Computed values

[HSE06] trigonal TiPtSSe3 (P3m1, No. 156), keeping the SnPtSSe3 lattice: calculated energy gap = 0.00 eV
[r2SCAN] rock-salt NiO, under biaxial strain of -1.6% in the (110) plane (remark: not the ground state): magnetization M = 1.00 μ_B/atom
[PBEsol] trigonal Mo2Ni (P-3m1, No. 164) (remark: doubtful: the cell is unstable against strain in DFT): elastic stiffness c11 = 235.0 GPa, elastic stiffness c12 = 385.9 GPa, elastic stiffness c13 = 144.5 GPa, elastic stiffness c33 = 424.8 GPa, elastic stiffness c44 = -64.43 GPa
[rev-vdW-DF2] orthorhombic Sn2SSe (Pmn21, No. 31): volumetric mass density = 5.575 g/cm^3, mean nearest-neighbour distance = 2.716 Å, cell parameter a = 4.109 Å, cell length b = 11.46 Å, c = 4.406 Å, Sn-site bond length averaged over the 3 nearest neighbours = 2.745 Å
[PBEsol] B2 HfRu, under biaxial strain of -1% in the (110) plane: volume = 16.3 Å^3/atom; vs measured: unstrained HfRu (Pm-3m): volume = 16.90 Å³/atom (diffraction)
[PBEsol] hexagonal NbSiC2 (P63mc, No. 186): formation energy from the elements = 0.13 eV atom⁻¹
[PBEsol] MnP-type FeAs (Pnma, No. 62) (remark: doubtful: the average over energy may be far from the value at the Fermi level itself, and can even change the other way): DOS within ~0.4 eV of EF = 0.622 states/eV per atom
[PBE+D3(BJ)] trigonal Se (P3221), +0.8% biaxial strain in the (0001) plane: strain along the (0001) plane normal = -0.427 %
[PBE] TaNbGe2 (R-3m): volumetric mass density = 9.563 g/cm^3, mean nearest-neighbour distance = 2.628 Å, cell parameter a = 3.721 Å, c = 18.21 Å, Ge-site bond length averaged over the 6 nearest neighbours = 2.630 Å
[LDA] YSc2N3 (C2/c) (remark: doubtful: it includes the strain energy of another functional's geometry): energy relative to the Immm ordering = -0.171 meV per atom
[PBEsol] orthorhombic CoVO4 (Cmmm, No. 65), under biaxial strain of -0.5% in the (010) plane: DOS within ~0.2 eV of EF = 0.499 states/eV per atom, energy difference ΔE with respect to the unstrained lattice = 1.082 meV per atom, average in-plane stress (tensile positive) = -3.483 GPa
[PBEsol] tetragonal Sn3C2Ge (I-4m2, No. 119), -1% [110] uniaxial strain: cell parameter a = 3.783 Å, c = 16.29 Å, volumetric mass density = 6.450 g/cm^3, mean nearest-neighbour distance = 2.284 Å, shortest C–neighbor distance in the first coordination shell = 2.225 Å, maximum first-shell bond length around carbon = 2.244 Å
[PBEsol] trigonal Hf2VN3 (P-3m1, No. 164), under biaxial strain of -2.4% in the (11-20) plane: DOS within ~0.4 eV of EF = 0.453 states/eV per atom, energy difference ΔE with respect to the unstrained lattice = 17.15 meV per atom, average in-plane stress (tensile positive) = -11.69 GPa
[PBEsol] ε-Ag3Sn (Pmmn), -1.6% biaxial strain in the (001) plane: maximum first-shell bond length around silver = 3.044 Å
[MACE-MPA-0 (machine-learned potential)] rhombohedral Al8P3NAs4 (R3m, No. 160): G_VRH = 34.10 GPa, E_VRH = 90.51 GPa, elastic stiffness c11 = 137.6 GPa, elastic stiffness c12 = 64.24 GPa, elastic stiffness c13 = 57.76 GPa, elastic stiffness c33 = 151.6 GPa
[PBEsol] orthorhombic MnFe2Pd3Ni6 (Pmm2, No. 25): volume = 11.9 Å^3/atom
[SCAN] rhombohedral HfZrO4 (R-3m, No. 166), at p = 6 GPa: directionally averaged hole effective mass (harmonic mean) = 0.703 m0
[GFN1-xTB (tight binding)] hexagonal SiGe (P63/mmc, No. 194): DOS within ~0.2 eV of EF = 0.495 states/eV per atom, average electron speed at the Fermi level = 6.305 10⁵ m/s, energy relative to the P-3m1 phase = 359.8 meV per atom
[r2SCAN] cubic RuCu2 (Fm-3m, No. 225): volume = 15.5 Å^3/atom
[MACE-MPA-0 (machine-learned potential)] trigonal Si3CGe2 (P3m1, No. 156), under biaxial strain of +3% in the (0001) plane: volume = 18.5 Å^3/atom
[PBE] monoclinic ZrMoSi4 (P2, No. 3), -0.8% [001] uniaxial strain: volume = 15.0 Å^3/atom
[r2SCAN] monoclinic NbAsO5 (Cc, No. 9): calculated smallest direct gap = 2.397 eV
[PBEsol] hexagonal Na3Ba3BiP2 (P-6, No. 174), strained +1.8% in shear between [0001] and [11-20]: electron band mass = 0.21 m0
[LDA] Ga3Al3N4Sb2 (P3m1), at 4 GPa (remark: doubtful: the average over energy may be far from the value at the Fermi level itself, and can even change the other way): DOS within ~0.4 eV of EF = 0.221 states/eV per atom
[PBEsol] Mn2Sb (P4/nmm), +4.5% shear strain between [001] and [110] (remark: not the ground state): DOS within ~0.2 eV of EF = 0.893 states/eV per atom, maximum local spin moment = 2.925 Bohr magnetons, energy difference ΔE with respect to the unstrained lattice = 1.845 meV per atom, shear stress τ = 0.875 GPa; vs measured: unstrained Mn2Sb (Cu2Sb type, P4/nmm): ordered moment = 2.1 μB (for Mn, Mn1 site, antiparallel to Mn2)
[r²SCAN+D3(BJ)] cubic InP (F-43m, No. 216), -0.5% [110] uniaxial strain: energy difference ΔE with respect to the unstrained lattice = 0.203 meV per atom, uniaxial tensile stress (negative in compression) = -0.473 GPa
[LAK] tetragonal TaSbO5 (I4mm, No. 107) (remark: doubtful: it includes the strain energy of another functional's geometry): formation energy from the elements = -2.21 eV atom⁻¹
[PBE+U] hexagonal Gd3Pt6NiC2 (P63/mmc, No. 194): formation energy from the elements = -0.33 eV atom⁻¹
[PBEsol] tetragonal GaAlP2 (P-4m2, No. 115), under biaxial strain of -1.2% in the (110) plane (remark: without LO-TO splitting): highest Γ-point phonon frequency = 443 cm-1
[GFN1-xTB (tight binding)] tetragonal Cu (I4/mmm, No. 139), at p = 9 GPa: enthalpy relative to hcp = 21.55 meV per atom
[Tersoff (force field)] wurtzite BeO (P63mc, No. 186), +3% [11-20] uniaxial strain: volume = 7.6 Å^3/atom; vs measured: unstrained BeO (P63mc): volume = 6.90 Å³/atom (diffraction)
[PBE] orthorhombic Ta2AsP (Imm2, No. 44), -0.5% [010] uniaxial strain: DOS within ~0.2 eV of EF = 0.137 states/eV per atom, energy difference ΔE with respect to the unstrained lattice = 0.282 meV per atom, uniaxial tensile stress (negative in compression) = -1.012 GPa